Calculated properties

1. InCeLaGe2 (space group Cmmm, #65): PBEsol mean density of states in a window of roughly ±0.4 eV centred on E_F 2.042 states/eV per atom, spin polarisation in the vicinity of the Fermi level 41.44 %, largest atomic spin magnetic moment 0.557 Bohr magnetons, energy of mixing ΔE_mix (reference states: La2InGe2 and Ce2InGe2, both in space group P4/mbm) 7.603 meV/atom
2. diiron silicide (space group P-3m1, #164), indium substitutional on silicon, 1-in-12 replacement: r2SCAN (remark: doubtful) mean density of states in a window of roughly ±0.4 eV centred on E_F 0.546 states/eV per atom, spin polarisation in the vicinity of the Fermi level -6.45 %, net spin magnetization integrated over the cell 36.6 Bohr magnetons, largest atomic spin magnetic moment 2.769 Bohr magnetons
3. PbPd2Sc2 (space group P4/mbm, #127), neutral lead vacancy, 30-atom host supercell: r2SCAN mean density of states in a window of roughly ±0.4 eV centred on E_F 0.569 states/eV per atom
4. Ag5Pd2 (space group P-1, #2), neutral silver vacancy (next to 8 Ag and 4 Pd), 28-atom host supercell: BEEF-vdW mean density of states in a window of roughly ±0.4 eV centred on E_F 0.287 states/eV per atom
5. Co3Sn2S2 (space group R-3m): r2SCAN mean density of states in a window of roughly ±0.4 eV centred on E_F 0.367 states/eV per atom, spin polarisation in the vicinity of the Fermi level 52.82 %, largest atomic spin magnetic moment 0.423 Bohr magnetons; vs measured: ordered moment = 0.3 μB (rhombohedral shandite, for Co, earlier transport measurements as cited)
6. WCs2ClBr5 (space group I4mm, #107), rubidium substitutional on cesium, 1-in-8 replacement: HISS (remark: doubtful: it relaxed to a cell whose proportions differ from the given one's by over 8%) mean density of states in a window of roughly ±0.4 eV centred on E_F 0.008 states/eV per atom
7. ZrHf2N (space group Cmmm, #65), boron substitutional on nitrogen, 1-in-9 replacement: N12 mean density of states in a window of roughly ±0.4 eV centred on E_F 0.608 states/eV per atom
8. Bi2Rh3S2 (space group I213, #199), bromine substitutional on sulfur, 1-in-8 replacement: PBEsol mean density of states in a window of roughly ±0.4 eV centred on E_F 0.509 states/eV per atom
9. AlTa2 (space group I41/amd, #141): v2-sregTM mean density of states in a window of roughly ±0.4 eV centred on E_F 0.521 states/eV per atom
10. Al2Nb4CN (space group P-3m1, #164): MS2 mean density of states in a window of roughly ±0.4 eV centred on E_F 0.349 states/eV per atom
11. In3NiPt2La3 (space group P31m, #157), neutral native nickel interstitial, 27-atom host supercell: r2SCAN (remark: doubtful: the average over energy may be far from the value at the Fermi level itself, and can even change the other way) mean density of states in a window of roughly ±0.4 eV centred on E_F 0.613 states/eV per atom
12. AlCoSi (space group P21/m, #11), neutral cobalt antisite on the silicon site, 36-atom host supercell: HSE06 (remark: doubtful: the average over energy may be far from the value at the Fermi level itself, and can even change the other way) mean density of states in a window of roughly ±0.4 eV centred on E_F 0.287 states/eV per atom
13. Pd6CrV (space group P4/mmm, #123), neutral carbon at an interstitial site, 32-atom host supercell: HSE06 mean density of states in a window of roughly ±0.4 eV centred on E_F 0.526 states/eV per atom, spin polarisation in the vicinity of the Fermi level 21.91 %, net spin magnetization integrated over the cell 20.83 Bohr magnetons, largest atomic spin magnetic moment 3.564 Bohr magnetons
14. Zn2WTi3 (space group P4/mmm, #123): vdW-DF2 mean density of states in a window of roughly ±0.4 eV centred on E_F 0.908 states/eV per atom
15. Sn2Ti6O (space group Fm-3m, #225): LDA mean density of states in a window of roughly ±0.4 eV centred on E_F 1.160 states/eV per atom
16. MoSc6As2 (space group P-62m, #189), manganese substitutional on scandium (12-fold site), 1-in-18 replacement: r2SCAN+rVV10 mean density of states in a window of roughly ±0.4 eV centred on E_F 0.628 states/eV per atom, spin polarisation in the vicinity of the Fermi level -0.45 %, net spin magnetization integrated over the cell 4.318 Bohr magnetons, largest atomic spin magnetic moment 4.006 Bohr magnetons
17. V6Cr5Al (space group Immm): HSE06 mean density of states in a window of roughly ±0.4 eV centred on E_F 0.628 states/eV per atom
18. LaIrZn (space group Pnma), neutral La vacancy, 24-atom cell: r2SCAN mean density of states in a window of roughly ±0.4 eV centred on E_F 0.439 states/eV per atom
19. zirconium(IV) telluride (space group Cmc21, #36): rVV10 (remark: doubtful) mean density of states in a window of roughly ±0.4 eV centred on E_F 0.341 states/eV per atom
20. MnCr2TeO8 (space group Cmmm): PBEsol (remark: not the ground state) mean density of states in a window of roughly ±0.4 eV centred on E_F 0.343 states/eV per atom, spin polarisation in the vicinity of the Fermi level 55.24 %, isotropic shear modulus μ (Hill approximation) 96.33 GPa, Young's modulus E in the Hill approximation 249.2 GPa, largest atomic spin magnetic moment 2.195 Bohr magnetons, Poisson's ratio (Voigt–Reuss–Hill average) 0.293
21. Ca2PtGe3 (space group P6/mmm), Na substituting for Ca (next to 8 Ge and 4 Pt), 1 in 8: HSEsol mean density of states in a window of roughly ±0.4 eV centred on E_F 0.223 states/eV per atom
22. titanium disilicide (space group P3212, #153): rev-vdW-DF2 mean density of states in a window of roughly ±0.4 eV centred on E_F 0.424 states/eV per atom
23. Pt2Ni2Cu2Al9 (space group P-3m1), Zn substituting for Al (next to 6 Ni), 1 in 27: GAM mean density of states in a window of roughly ±0.4 eV centred on E_F 0.242 states/eV per atom
24. TaHf4Se10 (space group C2/m, #12), neutral copper at an interstitial site, 30-atom host supercell: vdW-DF (remark: doubtful: the cells may differ in a second way, such as a distortion that only some of them made, so their differences needn't come from the stated change) mean density of states in a window of roughly ±0.4 eV centred on E_F 0.242 states/eV per atom